DFT results

LiIBr2 [P63/mmc], +1% uniaxial strain along [1-100] by DFT-r2SCAN -> average volume per atom 32 Å³/atom
Cd3PbSTe3 [P3m1] by DFT-r2SCAN (remark: without LO-TO splitting) -> highest-frequency Γ mode without LO–TO splitting 250 1/cm
YP5 [P21/m, monoclinic] by DFT (LDA) (remark: doubtful: the gap is so narrow that the bands may be crossed or inverted) -> theoretical Eg 0.1 eV
Ba3Si5 [P-62m, hexagonal], on the lattice of Sr3Si5 by DFT-HSE06 -> density of states N(E) averaged over approximately EF ± 0.2 eV 0.287 states/eV per atom
Ti6ZnAl [Pm-3, cubic] by DFT-PBEsol -> bulk resistivity at room temperature 40 μΩ-cm
Ni2SiO4 [Fd-3m], +1.6% biaxial strain in the (110) plane by SevenNet-0 (machine-learned potential) -> average volume per atom 10 Å³/atom [experimental value: unstrained Ni2SiO4 (Fd-3m): volume = 9.30 Å³/atom (293 K, diffraction)]
V2Ni2PtPd [Pmm2, orthorhombic], -0.5% biaxial strain in the (100) plane by DFT-PBEsol -> lowest zone-center optical phonon frequency (negative if imaginary) 80.74 1/cm
BiSbTe2S [P2/m, monoclinic] by r²SCAN+D3(BJ) -> cell parameter a 7.294 Å, lattice constant b 4.200 Å, lattice constant c 10.36 Å, crystallographic density Dx 6.651 g/cm3, average nearest-neighbour interatomic distance 2.951 Å, β angle of the conventional unit cell 103.6 degrees
SrGa2O4 [Pnma, orthorhombic] by DFT-HSE06 -> formation enthalpy -2.2 eV per atom
Ti3Ge4Si2 [C222, orthorhombic] by DFT-PBEsol -> lowest zone-center optical phonon frequency (negative if imaginary) 111.7 1/cm, electron-phonon mass enhancement parameter λ 0.335, average distance an electron travels between collisions at room temperature 8.024 nm
CsPbBr3 [R-3c, rhombohedral] by DFT-HSE06 -> cell parameter a 8.449 Å, lattice constant c 20.16 Å, crystallographic density Dx 4.636 g/cm3, average nearest-neighbour interatomic distance 3.146 Å [experimental value: CsPbBr3 (orthorhombic, Pnma): density = 4.86 g/cm³]
ThTeF2 [Pmmn], -2.4% uniaxial strain along [001] by PET-OMat-S (machine-learned potential) -> lowest zone-center optical phonon frequency (negative if imaginary) 55.92 1/cm
NiCuSn4 [P4/mmm, tetragonal], +3.6% shear strain between [110] and [001] by DFT (LDA) (remark: doubtful) -> elastic strain energy 2.112 meV atom⁻¹
Ca2MgS3 [P-3m1, trigonal] by PBEsol+D3(BJ) -> average volume per atom 20 Å³/atom
Al3Sc2Au2Zn [P-4m2] by DFT-HSE06 -> average volume per atom 17 Å³/atom
Hf3ON [R3m, rhombohedral] by DFT-PBEsol -> ρλ figure of merit for basal-plane transport 18.51 10⁻¹⁶ Ω m², ρ0λ along c 7.850 10⁻¹⁶ Ω m², Hill-averaged Poisson ratio 0.290, aggregate compressional wave velocity VP 5.009 km/s, transverse acoustic velocity vT in polycrystalline form 2.724 km/s, Debye temperature from elastic constants 378.6 K